DFT results

Compound; Symmetry; Case; lab value; Theory; Volume [Å³ per atom]
AcTe3; Cmcm, orthorhombic; -; -; r2SCAN+D4; 34.3
O7SiTa2; C2/c, monoclinic; -; -; r²SCAN; 12.1
B30Ni31; C2/m, monoclinic; -; -; r²SCAN; 8.2
F2O12Sr3Ta4; R-3m, rhombohedral; -; -; r²SCAN; 14.0
Ga4PtRu2Zn2; I4/mmm, tetragonal; -; -; r²SCAN; 14.1
PdTi4Zn; P4/mmm, tetragonal; -; -; r2SCAN+rVV10; 15.8
InSbTh2; R-3m, rhombohedral; -; -; r2SCAN+rVV10; 32.4
pyrochlore In2O7Ru2; -; -; -; r2SCAN+rVV10; 11.2
In3Ir6S4Sb; P2/m, monoclinic; -; -; HSE06; 17.9
HfO4Rb2; C2/c, monoclinic; -; -; r²SCAN; 17.9
η-carbide-type OZn3Zr3; -; -; -; r²SCAN; 15.8
2H-MoTe2; -; -; volume 24.96 Å³/atom (diffraction); r2SCAN+rVV10; 25.7
As3CuGeSi3; Pmn21, orthorhombic; -; -; r²SCAN; 20.9
As2FeMn; P21/m, monoclinic; non-spin-polarized; -; r²SCAN; 13.1
GeS2; P-3c1, trigonal; -; GeS2 (I-42d): volume 22.88 Å³/atom (diffraction); vdW-DF-cx; 20.6
CuMgO2; Cmme, orthorhombic; -; -; r2SCAN+U+rVV10; 9.4
BaCd2Cl3F6Tl3; Cmcm, orthorhombic; -; -; r2SCAN+rVV10; 20.1
BiO7Sn2Y; Imma, orthorhombic; -; -; r2SCANh; 13.1
Cu3O4; P-1, triclinic; -; -; r2SCAN+U+rVV10; 9.9
Ca3CeNaO13V3; P21, monoclinic; -; -; r2SCAN+U; 13.6
SbSe2; P-3m1, trigonal; -; -; r2SCAN+rVV10; 26.5
TiMoAl2Si2; Amm2; -; -; r²SCAN; 14.6
La3YS6; P21/m; -; -; r2SCAN+rVV10; 24.1
Ba3O7Te2; C2/c, monoclinic; -; -; r²SCAN; 18.0
As4Ga3LiZn; I222, orthorhombic; -; -; HSEsol; 20.5
BaK2Te2; P212121, orthorhombic; -; -; rev-vdW-DF2; 47.0
LuMn8O48Se8Sr7; P1, triclinic; -; -; r2SCAN+U; 12.4
BiCsO3; P63/mmc, hexagonal; -; -; r²SCAN; 21.9
AuCd4; I4/m, tetragonal; -; -; r2SCAN+rVV10; 19.6
La3Sb2Se3; P4/nmm; no spin; -; r²SCAN; 28.7
CdHg35O38; P1, triclinic; -; -; HSE06; 18.3
AlGeY2; P21/m, monoclinic; -; -; r²SCAN; 23.9